Calculated properties

## Ta4NbMo5(110) surface (space group P4/mmm), thickness t = 9.0 Å
PBEsol results
E_vac − E_F: 4.63 eV

## VTeI (space group P21/m), sheet, 2 layers
MVS results
largest local magnetic moment (spin contribution): 2.085 μ_B

## InSb, slab cut parallel to the (110) plane, ~8 Å thick, outermost Sb replaced by P
SCAN+rVV10 results
density of states within about 0.2 eV of the Fermi energy: 1.002 states/eV per atom

## ScHfZn2, slab cut parallel to the (110) plane, with a thickness of about 9 Å
HSE06 results
density of states within about 0.2 eV of the Fermi energy: 0.606 states/eV per atom

## X1-Lu2SiO5
optB86b-vdW results
theoretical maximum gap around the Fermi energy: 4.534 eV
theoretical gap between the highest occupied and lowest unoccupied levels: 4.534 eV
experimental value: Lu2SiO5 (C2/c): optical gap 6.6 eV (8 K)

## ZrPt6Zn5 (space group C2/m), neutral Zr-on-Pt antisite (next to 4 Pt, 7 Zn and 1 Zr), 36-atom cell, from the pure elements
HSE06 results
remark: doubtful: it includes the strain energy of another functional's geometry
formation enthalpy: 1.42 eV

## MgHg3SeTe3(11-20) surface (space group R3m), thickness t = 4.5 Å
HISS results
electron affinity: 3.51 eV

## La2YScO6 (space group Pm), neutral La vacancy (site 2 of 2), 30-atom cell
HSE06 results
theoretical maximum gap around the Fermi energy: 3.322 eV
theoretical gap between the highest occupied and lowest unoccupied levels: 2.105 eV
total spin moment per cell: 1 μ_B
largest local magnetic moment (spin contribution): 0.719 μ_B

## MoIr2Co(100) surface (space group I4/mmm), thickness t = 5.7 Å
HSE06 results
remark: doubtful: it includes the strain energy of another functional's geometry
surface formation energy: 3.32 J m-2

## MnFe4Co3 (space group R-3m), neutral point defect V_{Co}, 32-atom supercell, referenced to the pure elements
r²SCAN-L results
remark: doubtful: it includes the strain energy of another functional's geometry
formation enthalpy: 2.17 eV

## Ta2NbCo9 (space group R-3m)
PBEsol results
lowest ω_opt(Γ) (< 0 if imaginary): 115.4 cm^-1

## MgTiCuIn, slab cut parallel to the (110) plane, with a thickness of about 11 Å
HSEsol results
E_vac − E_F: 4.08 eV

## SrAg6As2 (space group P4/mmm), In substituting for Ag (site 1 of 3), 1 in 24
r2SCAN results
substitution energy E_sub: -0.36 eV

## Ba2ZrRhO6 (space group Fm-3m)
r2SCAN results
density of states within about 0.4 eV of the Fermi energy: 0.362 states/eV per atom
degree of spin polarisation around E_F: -60.34 %
largest local magnetic moment (spin contribution): 0.581 μ_B

## InGa3AlP5(010) surface (space group Cm), thickness t = 5.9 Å
HSE06 results
ionization energy: 5.92 eV

## Li4Pt3Si (space group R32), Sn substituting for Si, 1 in 4
MS0 results
remark: doubtful: it includes the strain energy of another functional's geometry
substitution energy E_sub: 1.20 eV